Simulation summary

P2Pd3S8 (P-3m1, No. 164) | r2SCAN+rVV10 | volume: 22.9 Å³/atom; vs experiment: volume = 22.54 Å³/atom (diffraction)
KAlP2S6 (Fdd2) | r2SCAN meta-GGA | volume: 26.1 Å³/atom
Na4Ni5O10 (C2/m) | r2SCAN+U | volume: 10.1 Å³/atom
CsYBeSe3 (Cmcm) | HSE06 hybrid DFT | volume: 29.4 Å³/atom
AuBr3Rb (I4/mmm, No. 139) | r2SCAN+rVV10 | volume: 32.4 Å³/atom; vs experiment: AuBr3Rb (C2/m): volume = 33.93 Å³/atom (diffraction)
AlAsH6O6 (R3, No. 146) | r2SCAN+rVV10 | volume: 7.7 Å³/atom
AlInN2 (Pna21, No. 33) | r2SCAN meta-GGA | volume: 12.7 Å³/atom
Hf3Ir3Os2Y2 (P4/mmm, No. 123) | DFT (PBE) | volume: 18.6 Å³/atom
Al2Ba3La2O11 (I4mm, No. 107) | r2SCAN meta-GGA | volume: 14.0 Å³/atom
Ba3FeO5 (Pnma, No. 62) | r2SCAN+U | volume: 18.0 Å³/atom
GeHfRu2 (Fm-3m, No. 225) | DFT (PBE) | volume: 15.3 Å³/atom
Cu4Zn3 (C2/m, No. 12) | r2SCAN meta-GGA | volume: 12.3 Å³/atom
ScBC (Cmcm) | rev-vdW-DF2 | volume: 10.6 Å³/atom
H6NiRb2 (Fm-3m, No. 225) | r2SCAN+rVV10 | volume: 15.5 Å³/atom
As2Eu3Li3Sb (P-62m, No. 189) | DFT (PBE) | volume: 23.5 Å³/atom
Au4CsGa3Mn (P1, No. 1) | r2SCAN meta-GGA | volume: 22.4 Å³/atom
RbBa2Br5 (I4/mcm) | r2SCAN+rVV10 | volume: 35.0 Å³/atom
TlAl3Se5 (R3m) | HSEsol | volume: 25.7 Å³/atom
LiO4VZn (Cmcm, No. 63) | r2SCAN meta-GGA | volume: 11.2 Å³/atom
CTa (P63/mmc, No. 194) | r2SCAN meta-GGA | volume: 11.2 Å³/atom; vs experiment: CTa (Fm-3m): volume = 11.04 Å³/atom (diffraction)
Li5Mn4O10 (C2, No. 5) | r2SCAN+U | volume: 8.8 Å³/atom
AlBiO5Si (P-1, No. 2) | DFT (PBE) | volume: 11.5 Å³/atom
PS3Sc3 (Pmmm, No. 47) | r2SCAN+rVV10 | volume: 20.3 Å³/atom
CeNb4Ru5 (P4/m, No. 83) | DFT (PBE) | volume: 16.9 Å³/atom